Calculated properties

compound & symmetry & method & V/N [Å^3/atom] & observed \\
\hline
Lu3Os3Ga8Sb & Pm-3m & r2SCAN0 & 17.1 & - \\
MnC4N4H20Te2 & C2/c, No. 15 & r2SCAN+rVV10 & 9.8 & - \\
BaCuK & P$\bar{3}$m1, trigonal & DFT (r2SCAN) & 48.0 & - \\
CoGaY & Pnma, orthorhombic & DFT (r2SCAN) & 18.2 & - \\
pilsenite (Bi$_{4}$Te$_{3}$) & R$\bar{3}$m, rhombohedral & rev-vdW-DF2 & 34.8 & volume 34.22 Å³/atom (diffraction) \\
MgO$_{3}$Sn$_{2}$ & Pnma, orthorhombic & hybrid DFT (HSE06) & 15.8 & - \\
F$_{4}$Si & F$\bar{4}$3m, cubic & DFT (r2SCAN) & 27.8 & F4Si (I-43m): volume 15.83 Å³/atom (diffraction) \\
ordered Cs$_{0.5}$Na$_{0.5}$B$_{5}$O$_{9}$H$_{2}$ & Pc, monoclinic & DFT (r2SCAN) & 10.9 & - \\
Ir$_{5}$Y$_{6}$ & Immm, orthorhombic & DFT (r2SCAN) & 21.5 & - \\
Mg$_{6}$O$_{8}$V & Fm$\bar{3}$m, cubic & r2SCAN+U & 9.9 & - \\
PSe$_{4}$Th$_{5}$ & I4/mmm, tetragonal & DFT (r2SCAN) & 26.0 & - \\
ordered Mn$_{5}$Ge$_{1.5}$Si$_{1.5}$ & P$\bar{6}$2m, hexagonal & DFT (r2SCAN) & 13.3 & - \\